Computed values

1. GaTi2C [R3m]: HSE K0 154 GPa
2. Pb2GeSSe2 [Imm2]: HISS V/N 26.5 Å³ per atom
3. calcium ferrate(VI) (CaFeO4) [I-4], at the lattice parameters of CaRuO4: AM05 theoretical minimum direct band gap 0.814 eV
4. Ag4Ti3Sc [I4mm]: r²SCAN V/N 17.6 Å³ per atom
5. InMg2NaSeS3 [Cm]: GGA-PBEsol εs 7.2
6. AuLi [P213]: HSE12 theoretical energy band gap 0.00 eV
7. InSn3Au2 [P-6m2]: vdW-DF-cx electronic density of states near the Fermi level (within about 0.2 eV) 0.505 states/eV per atom
8. BeAg2SnTe2Se2 [C2]: r²SCAN (remark: doubtful) effective mass of electrons 0.11 mₑ
9. Sc2Si [Cmcm]: OFR2 electronic density of states near the Fermi level (within about 0.2 eV) 0.558 states/eV per atom
10. CsLiSnCl6 [P312]: r2SCAN+D3(BJ) formation energy per atom -1.71 eV per atom
11. Zn2BeSTe2 [P6_3mc]: r²SCAN theoretical minimum direct band gap 1.012 eV
12. A15 Nb3Te: r²SCAN a-axis lattice constant 5.268 Å, mass density 9.229 g/cm³, average nearest-neighbour interatomic distance 2.712 Å; vs measured: a = 5.261 Å
13. Tl2WCl6 [Fm-3m]: GGA-PBEsol theoretical energy band gap 0.00 eV
14. Bi2ZnK4 [R-3m]: r²SCAN (remark: doubtful) εs 8.5
15. La2TeSeHF [Imm2]: GGA-PBEsol effective mass of electrons 0.30 mₑ
16. PtSeTe [P-3m1]: r2SCAN+rVV10 (remark: without LO-TO splitting) highest optical phonon frequency at Γ 208 cm-1
17. Ir7Fe [Fm-3m], pressure: 5 GPa: SevenNet-l3i5 (machine-learned potential) (remark: not the ground state) V/N 14.0 Å³ per atom
18. Ca4N2HI [R-3m]: GGA-PBEsol formation energy per atom -1.09 eV per atom
19. SrCaIr4Ge4 [Cmmm]: r²SCAN mass density 10.69 g/cm³, average nearest-neighbour interatomic distance 2.613 Å, a-axis lattice constant 5.910 Å, cell length b 10.56 Å, unit-cell parameter c 5.912 Å, average distance d_avg from Sr to the 16 nearest atoms 3.311 Å
20. NiLu [Pm-3m]: GGA-PBEsol electronic density of states near the Fermi level (within about 0.2 eV) 0.615 states/eV per atom, mean magnitude of the group velocity on the Fermi surface 6.696 10⁵ m/s, intraband plasma frequency ωp (isotropic average) 6.502 eV, direction-averaged ρλ 7.719 10⁻¹⁶ Ω m²
21. ordered Hg0.2Zn0.8Se0.4Te0.6 [R3m], uniaxially strained by -2.4% along [11-20]: r²SCAN E_strained − E_unstrained 3.143 meV atom⁻¹, uniaxial stress σ (positive in tension) -1.546 GPa
22. LaCa4B3O10 [Cm], pressure: 10 GPa: GGA-PBEsol theoretical energy band gap 4.72 eV
23. ordered Ba0.25Sr0.5Ca0.25O [Cmmm], (001)-plane biaxial strain: -0.8%: B3LYP theoretical minimum direct band gap 4.706 eV
24. CuW [P4/mmm], at the lattice parameters of WIr: DFT-LDA basal-plane resistivity scaling figure of merit (ρ0λ) 6.396 10⁻¹⁶ Ω m², ρλ figure of merit for c-axis transport 9.948 10⁻¹⁶ Ω m²
25. ZnSr2O2ClBr [I4mm]: r²SCAN hole conductivity effective mass (directional harmonic mean) 0.731 mₑ
26. VWO4 [Imm2]: GGA-PBEsol lowest zone-center optical phonon frequency (negative if imaginary) 66.02 cm-1
27. AlCu2Ag [Pmm2]: SCAN+rVV10 V/N 13.3 Å³ per atom
28. Hg5Mg2Te7 [R3m]: r²SCAN (remark: without LO-TO splitting) highest optical phonon frequency at Γ 266 cm-1
29. ordered SrSiAs0.5P1.5 [C2]: HSE hole conductivity effective mass (directional harmonic mean) 0.373 mₑ, energy of mixing ΔE_mix (reference states: SrSiAs2 and SrSiP2, both in space group I-42d) 1.730 meV atom⁻¹
30. ordered Si0.875Sn0.125 [I-42m]: r²SCAN K0 88 GPa
31. Sc2SiTe [R-3m], ε_biax = +2% in the (10-10) plane, all other strains zero: PET-OMat-S (machine-learned potential) (remark: without LO-TO splitting) highest optical phonon frequency at Γ 294 cm-1
32. AgBC4PN3 [R3m]: HSE06+BSE lowest direct exciton binding energy 2.813 eV, EX (lowest bright state) 3.465 eV